Calculations on CdHfO<sub>3</sub> [Cmcm, no. 63] with LDA yield an average volume per atom of 11.8 A^3/atom.
Calculations on TiPtAl [P6<sub>3</sub>/mmc, no. 194] with r²SCAN yield an average volume per atom of 15.3 A^3/atom.
Calculations on AsSeCl [C2/m, no. 12] (under 1 GPa) with PET-MAD-S 1.6+D3(BJ) (machine-learned potential) yield an average volume per atom of 23.6 A^3/atom.
Calculations on K4OBrI [I4mm] with r²SCAN yield an average volume per atom of 33.1 A^3/atom.
Calculations on anhydrite (CaSO<sub>4</sub>) [Cmcm, no. 63] (+0.8% [100] uniaxial strain) with GGA-PBEsol yield an average volume per atom of 12.7 A^3/atom. As measured, unstrained CaSO4 (Cmcm) has a volume of 12.73 Å³/atom (diffraction).
With r²SCAN, we obtain for Ti<sub>2</sub>MoVN<sub>4</sub> [P3m1, no. 156] an average volume per atom of 9.6 A^3/atom.
Calculations on TaAg<sub>2</sub>In [P4mm, no. 99] with HSE yield an average volume per atom of 18.4 A^3/atom.
With SevenNet-l3i5 (machine-learned potential), we obtain for tetragonal SrHfO3 [I4/mcm] an average volume per atom of 13.9 A^3/atom.
With PET-OMat-S (machine-learned potential), we obtain for NbNi<sub>2</sub> [Immm, no. 71] an average volume per atom of 13.2 A^3/atom.
With LDA, we obtain for CdRhF6 [R-3] an average volume per atom of 11.9 A^3/atom.
With r²SCAN, we obtain for Mo<sub>4</sub>Pd [Fmmm, no. 69] an average volume per atom of 15.4 A^3/atom.
Calculations on MgHg<sub>3</sub>SeTe<sub>3</sub> [R3m, no. 160] with HSE yield an average volume per atom of 33.4 A^3/atom.